DFT results

Task: estimate the DFT-r2SCAN result for cinnabar-type CdTe (P3221).
Answer: c44 19.38 GPa, VRH Poisson's ratio 0.322, isotropic aggregate V_P 3.312 km/s, transverse elastic wave velocity in the polycrystal 1.696 km/s and Debye temperature from elastic wave velocities 179.2 K
When CdTe (zinc blende, F-43m) is measured, the Debye temperature is 163 K (from elastic constants). When CdTe (zincblende, F-43m) is measured, the Poisson's ratio is 0.41, the longitudinal speed of sound is 3.4 km/s (300 K) and the transverse speed of sound is 1.7 km/s (300 K).

Task: estimate the DFT-PBE result for trigonal Au7In3Sn2Bi3 (P3m1, #156) (-0.5% biaxial strain in the (0001) plane).
Answer: strain along the (0001) plane normal 0.866 %

Q: What does PET-OMat-S (machine-learned potential) give for hexagonal LaYCo6Sn4 (P6/mmm, #191)?
A: The formation enthalpy is -0.15 eV atom⁻¹.

Q: What does DFT-r2SCAN give for monoclinic Hf2ZrNiSi4 (Pm, #6) (+2% uniaxial strain along [010], other dimensions held)?
A: The D(E) averaged from about 0.2 eV below to about 0.2 eV above E_F is 0.464 states/eV per atom, the ΔE vs. the undeformed cell is 4.968 meV per atom and the longitudinal stress in uniaxial tension (+) or compression (−) is 4.927 GPa.

Task: estimate the PET-OMAD-S (machine-learned potential) result for monoclinic TiPtPd2Si4 (Pm, #6).
Answer: formation enthalpy -0.58 eV atom⁻¹

Task: estimate the DFT-PBE result for rhombohedral SnSb7 (R3m, #160).
Answer: D(E) averaged from about 0.2 eV below to about 0.2 eV above E_F 0.332 states/eV per atom

Task: estimate the PBE+U result for Cs2Ni2Si2O7 (P-31m).
Answer: average volume per atom 13.0 Å^3/atom

Q: What does rev-vdW-DF2 give for orthorhombic ordered NbW0.5Mo0.5Se4 (Pmm2, #25) (-1% biaxial strain in the (010) plane)?
A: The average volume per atom is 20.8 Å^3/atom.

Q: What does MACE-MPA-0 (machine-learned potential) give for tetragonal platinum dialuminide (P4/mmm, #123)?
A: The c44 is 40.14 GPa.

Task: estimate the PET-OMAD-S (machine-learned potential) result for willemite-II silicon nitride (+3% uniaxial strain along [001]).
Answer: average volume per atom 9.7 Å^3/atom
Experimentally, unstrained Si3N4 (P63/m) has a volume of 10.39 Å³/atom (150 K, diffraction).

Q: What does DFT-PBE give for trigonal TiPt3Al2 (P-3m1, #164)?
A: The calculated band gap is 0.00 eV.

Q: What does PET-OMat-S (machine-learned potential) give for tetragonal Sn2CoZnS4 (P4/mmm, #123)?
A: The lowest optical phonon frequency at Γ (imaginary shown as negative) is -124.0 cm⁻¹.

Task: estimate the MACE-MPA-0 (machine-learned potential) result for Li2TaSbO6 (R3) (remark: without LO-TO splitting).
Answer: top zone-centre optical mode 805 cm⁻¹

Task: estimate the DFT-PBEsol result for orthorhombic ordered W0.5Mo0.5 (Cmme, #67) (at 6 GPa).
Answer: D(E) averaged from about 0.2 eV below to about 0.2 eV above E_F 0.547 states/eV per atom and ⟨v_F⟩ 7.495 10⁵ m/s

Q: What does MACE-MPA-0 (machine-learned potential) give for rhombohedral Bi2RuFeO6 (R3, #146) (+1.2% uniaxial strain along [0001])?
A: The ΔE vs. the undeformed cell is 0.479 meV per atom and the longitudinal stress in uniaxial tension (+) or compression (−) is 1.015 GPa.

Task: estimate the PET-OMat-S (machine-learned potential) result for monoclinic Co4B3 (C2/c, #15) (+0.5% uniaxial strain along [001]).
Answer: ΔE vs. the undeformed cell 0.175 meV per atom and longitudinal stress in uniaxial tension (+) or compression (−) 1.332 GPa

Q: What does PET-MAD-S 1.6 (machine-learned potential) give for hexagonal TaPbSe2 (P-6m2, #187) (+2.25% shear strain between [0001] and [1-100])?
A: The ΔE vs. the undeformed cell is 0.173 meV per atom and the shearing stress (τ) is 0.112 GPa.

Q: What does DFT-PBEsol give for AlSb (F-43m)?
A: The VRH Poisson's ratio is 0.273, the H_V (empirical estimate) is 4.339 GPa, the isotropic aggregate V_P is 4.679 km/s, the transverse elastic wave velocity in the polycrystal is 2.613 km/s and the Debye temperature from elastic wave velocities is 280.8 K.
Experiment gives it a Poisson's ratio of 0.26 (polycrystal, 298 K), a Knoop hardness of 4 GPa, a longitudinal speed of sound of 4.91 km/s, a transverse speed of sound of 2.84 km/s and a Debye temperature of 292 K.

Task: estimate the DFT-PBE result for orthorhombic IrCu3Al8 (C222, #21) (+3% biaxial strain in the (010) plane, other dimensions held) (remark: doubtful).
Answer: ΔE vs. the undeformed cell 20.12 meV per atom

Task: estimate the DFT-PBEsol result for InAlSb2 (P-4m2) (-1.5% biaxial strain in the (001) plane).
Answer: strain along the (001) plane normal 1.595 %

Q: What does DFT-PBEsol give for trigonal B2NSb (P-3m1, #164) (remark: doubtful: it includes the strain energy of another functional's geometry)?
A: The formation enthalpy is 0.39 eV atom⁻¹.

Task: estimate the PBE+D3 result for orthorhombic potassium aurate (Cmcm, #63) (-2% uniaxial strain along [001]) (remark: doubtful: the k-points may have missed a band edge, or a crossing of bands).
Answer: electron effective mass 1.07 m0

Q: What does DFT-PBEsol give for trigonal VSiC2 (P3m1, #156)?
A: The average volume per atom is 10.9 Å^3/atom.

Task: estimate the PET-MAD-S 1.6 (machine-learned potential) result for monoclinic Al3NPSb (Cm, #8) (+0.5% uniaxial strain along [100]).
Answer: ΔE vs. the undeformed cell 0.233 meV per atom and longitudinal stress in uniaxial tension (+) or compression (−) 0.802 GPa

Q: What does DFT-PBE give for tetragonal Li2PbSn (P4/mmm, #123) (-1.5% uniaxial strain along [110])?
A: The longitudinal stress in uniaxial tension (+) or compression (−) is -0.666 GPa.

Q: What does DFT (LDA) give for trigonal WVS2Se2 (P3m1, #156) (+2% biaxial strain in the (0001) plane)?
A: The magnetic moment per atom is 0.09 μB per atom.

Q: What does WC give for orthorhombic TiReB (Fmmm, #69)?
A: The average volume per atom is 11.6 Å^3/atom.

Task: estimate the DFT-PBE result for rhombohedral ordered MgZr0.5Ti0.5S3 (R3, #146).
Answer: formation enthalpy -1.38 eV atom⁻¹

Task: estimate the revPBE result for tetragonal NaBiRu2O6 (P4/mmm, #123) (remark: doubtful: it includes the strain energy of another functional's geometry).
Answer: formation enthalpy -0.89 eV atom⁻¹

Q: What does DFT-PBE give for tetragonal ordered GeS0.5Se0.25Te0.25 (I-4m2, #119)?
A: The average volume per atom is 22.7 Å^3/atom.

Task: estimate the PBE+D4 result for beta-copper(I) chloride.
Answer: c33 87.09 GPa, c44 9.93 GPa, VRH Poisson's ratio 0.410, isotropic aggregate V_P 3.930 km/s, transverse elastic wave velocity in the polycrystal 1.533 km/s and Debye temperature from elastic wave velocities 192.6 K
In the lab, CuCl (F-43m) shows a Debye temperature of 179 K. In the lab, CuCl (zincblende, F-43m) shows a Poisson's ratio of 0.396 (Hill average from single-crystal stiffnesses, ultrasonic pulse), a longitudinal speed of sound of 3.512 km/s (Hill average from single-crystal stiffnesses, ultrasonic pulse) and a transverse speed of sound of 1.456 km/s (Hill average from single-crystal stiffnesses, ultrasonic pulse).

Q: What does SCAN give for TaPb2CGe2 (P3m1) (at 0.5 GPa)?
A: The D(E) averaged from about 0.2 eV below to about 0.2 eV above E_F is 0.424 states/eV per atom.